SrCu2GaSn (#44), in the SrAg2GaSn lattice by HSE06 → calculated E_gap 0.00 eV
Ag2Al2TeSe3 (#6) by HSE06 → calculated E_gap 0.78 eV
Sn4P7N (#146) by r2SCAN → calculated E_gap 0.00 eV
lonsdaleite silicon, biaxially strained by +2% in the (11-20) plane by QSGW → calculated E_gap 0.92 eV; vs expt.: unstrained Si (4-layer polytype, P63/mmc): band gap 1.2 eV (optical transmission)
Cs2AuAs (#63), pressurized to 2 GPa by HISS+SOC → calculated E_gap 1.37 eV
Ta2Co (#140), biaxially strained by -2% in the (001) plane by PBEsol+DMFT → calculated E_gap 0.00 eV; vs expt.: unstrained Ta2Co (C16, I4/mcm): band gap 0 eV (a metal, no gap)
CaInAlGe2 (#156) by HSE06 → calculated E_gap 0.00 eV
Ti4IrAg (#123) by PBEsol → calculated E_gap 0.00 eV
magnesium germanium nitride (MgGeN2) (#122), pressurized to 9 GPa by HSE06 → calculated E_gap 4.35 eV; vs expt.: MgGeN2 (Pna21): band gap 4.28 eV (film, optical transmittance)
Si2CN4 (#41), biaxially strained by -1% in the (001) plane by HSE06 → calculated E_gap 5.83 eV
calcium selenogallate (CaGa2Se4) (#66) by DD-PBE0 → calculated E_gap 2.78 eV
rhombohedral double perovskite Ba2BiTaO6, biaxially strained by -1% in the (10-10) plane by HISS (remark: doubtful: the cells may differ in a second way, such as a distortion that only some of them made, so their differences needn't come from the stated change) → calculated E_gap 3.95 eV; vs expt.: Ba2BiTaO6 (R-3): band gap 3.2 eV (film, 40 nm, optical absorption)